{"formula": "Mg₄Ag₃Zn", "sg": "No. 166", "xc": "r2SCAN", "Vzz at the Zn nucleus [×10²¹ V/m²]": 0.07, "quadrupole asymmetry parameter for zinc": 0.00, "absolute value of the nuclear quadrupole coupling constant of zinc [MHz]": 0.196, "maximum zinc nuclear quadrupole resonance (NQR) frequency [MHz]": 0.059}
{"formula": "La₃Hf₂N₆", "sg": "No. 139", "xc": "r2SCAN", "mean Bader atomic volume of lanthanum [Å³]": 19.8, "mean Bader atomic volume of hafnium [Å³]": 11.4, "mean Bader atomic volume of nitrogen [Å³]": 15.7}
{"formula": "Fe₃Co₂", "sg": "No. 166", "xc": "r2SCAN", "Fe–Co nearest-neighbor distance [Å]": 2.43}
{"formula": "NaLi₂ICl₆", "sg": "No. 1", "xc": "r2SCAN+rVV10", "Li–Cl nearest-neighbor distance [Å]": 2.25, "I–Cl nearest-neighbor distance [Å]": 2.48, "Na–Cl nearest-neighbor distance [Å]": 2.70}
{"formula": "Ce₃ThPu₂N₆", "sg": "No. 12", "xc": "r2SCAN", "Pu–N nearest-neighbor distance [Å]": 2.51, "Ce–N nearest-neighbor distance [Å]": 2.52, "Th–N nearest-neighbor distance [Å]": 2.53}
{"formula": "NaFeGe₂O₆", "sg": "No. 15", "xc": "r2SCAN+U", "maximum spin moment within an atomic sphere [Bohr magnetons]": 3.98, "experiment": "ordered moment = 4.09 μB (single crystal, for Fe, single-crystal neutron diffraction)"}
{"formula": "Sr4Ti3MoO12", "sg": "C2/m", "xc": "r2SCAN+U", "Ti–O nearest-neighbor distance [Å]": 1.92, "Mo–O nearest-neighbor distance [Å]": 1.98, "Sr–O nearest-neighbor distance [Å]": 2.67}
{"formula": "Nb₅Fe", "sg": "No. 123", "xc": "r2SCAN", "formation energy from the elements [eV atom⁻¹]": 0.03}
{"formula": "Zr₄SiAs", "sg": "No. 124", "xc": "r2SCAN", "Fermi-level DOS projected onto Zr 4d orbitals (per eV per Zr atom)": 0.41, "Fermi-level DOS projected onto Si 3p orbitals (per eV per Si atom)": 0.065, "Fermi-level DOS projected onto As 4s orbitals (per eV per As atom)": 0.007, "Fermi-level DOS projected onto As 4p orbitals (per eV per As atom)": 0.073}
{"formula": "In₂TaBr₆", "sg": "No. 2", "xc": "HSE06", "largest absolute integrated magnetization in any Ta atomic sphere [Bohr magnetons]": 0.59}
{"formula": "CsCmTe₂", "sg": "No. 166", "xc": "r2SCAN+rVV10", "cesium 5p occupation number per atom": 6.0, "occupied Cs 5p band centre relative to the VBM [eV]": -8.61, "per-atom curium 6d orbital population (occupied states)": 1.9, "per-atom curium 5f orbital population (occupied states)": 7.1, "mean energy of filled Cm 5f states referenced to the top of the valence band [eV]": -3.11, "tellurium 5s occupation number per atom": 1.7}
{"formula": "YZrGa3", "sg": "Cmcm", "xc": "r2SCAN", "ε2^inter(0.5 eV)": 36, "ε2^inter(0.75 eV)": 29, "ε2^inter(1 eV)": 26, "ε2^inter(1.25 eV)": 23, "ε2^inter(1.5 eV)": 20, "ε2^inter(2 eV)": 16}